r2SCAN+rVV10 gives a neutral As vacancy (V_As) (site 2 of 2) in Sr8AuAs5 [I-4] (28-atom supercell) a theoretical widest band gap in the vicinity of the Fermi level of 0.532 eV and a theoretical ε(lowest unoccupied) − ε(highest occupied) of 0.149 eV.
GW (G0W0 from r2SCAN) predicts that a Te dopant on a Cu site (Te_Cu) in 3R beta-CuCNS [R3m] (on 1 of 8 sublattice sites) has a theoretical widest band gap in the vicinity of the Fermi level of 1.301 eV and a theoretical ε(lowest unoccupied) − ε(highest occupied) of 0.964 eV. In the lab, undoped CuCNS (beta, hexagonal (rhombohedral), R3m) shows a band gap of 3.6 eV (powder, UV-visible absorption).
HSE06+D3(BJ) gives Bi substituting for Sb (site 6 of 6) in Sb6Se2Te7 [P1] (1 in 12) a theoretical widest band gap in the vicinity of the Fermi level of 0.203 eV and a theoretical ε(lowest unoccupied) − ε(highest occupied) of 0.203 eV.
DFT (r2SCAN) predicts that a Hf dopant on a Zr site (Hf_Zr) in cubic magnesium hexafluorozirconate (on 1 of 4 sublattice sites) has a theoretical widest band gap in the vicinity of the Fermi level of 7.601 eV and a theoretical ε(lowest unoccupied) − ε(highest occupied) of 7.601 eV.
DFT (PBEsol) predicts that Se substituting for I in Cs2ScTlI6 [R-3] (1 in 18) has a theoretical widest band gap in the vicinity of the Fermi level of 1.288 eV and a theoretical ε(lowest unoccupied) − ε(highest occupied) of 0.194 eV.
DD-r2SCANH gives YInO3 [Pnma] a theoretical widest band gap in the vicinity of the Fermi level of 5.383 eV and a theoretical ε(lowest unoccupied) − ε(highest occupied) of 5.383 eV. As measured, YInO3 (P63cm) has a band gap of 3.8 eV (powder, diffuse reflectance edge).
PBE0 gives a W dopant on a Ta site (W_Ta) (site 2 of 2) in LaLuTa2O8 [P2] (on 1 of 4 sublattice sites) a theoretical widest band gap in the vicinity of the Fermi level of 2.909 eV, a theoretical ε(lowest unoccupied) − ε(highest occupied) of 2.757 eV, a net spin magnetisation per cell of 1 μB and a maximum spin magnetic moment on a single atom of 0.726 μB.
hybrid DFT (HSE06) predicts that Ag2SnSe3 [Cm] has a theoretical widest band gap in the vicinity of the Fermi level of 0.781 eV and a theoretical ε(lowest unoccupied) − ε(highest occupied) of 0.781 eV. Experiment gives Ag2SnSe3 (phase not stated) a band gap of 0.81 eV (293 K, photoelectric gap, photoconductivity).
hybrid DFT (HSE06) gives Mg3BN3 (magnesium boron nitride) [P4/mmm] a theoretical widest band gap in the vicinity of the Fermi level of 1.351 eV and a theoretical ε(lowest unoccupied) − ε(highest occupied) of 1.351 eV.
WC gives a Bi dopant on a P site (Bi_P) in K2AuP [Cmcm] (on 1 of 8 sublattice sites) a theoretical widest band gap in the vicinity of the Fermi level of 0.868 eV and a theoretical ε(lowest unoccupied) − ε(highest occupied) of 0.868 eV.
DD-r2SCANH+SOC gives an As dopant on a N site (As_N) (site 2 of 8) in Zn3In2Ge3N8 [Pm] (on 1 of 16 sublattice sites) a theoretical widest band gap in the vicinity of the Fermi level of 1.304 eV and a theoretical ε(lowest unoccupied) − ε(highest occupied) of 1.304 eV.
DFT (PBEsol) predicts that a vanadium dopant on a Ta site in Y2TaNbO8 [Cm] (on 1 of 4 sublattice sites) (remark: doubtful: the cell isn't fully relaxed) has a theoretical widest band gap in the vicinity of the Fermi level of 2.776 eV and a theoretical ε(lowest unoccupied) − ε(highest occupied) of 2.776 eV.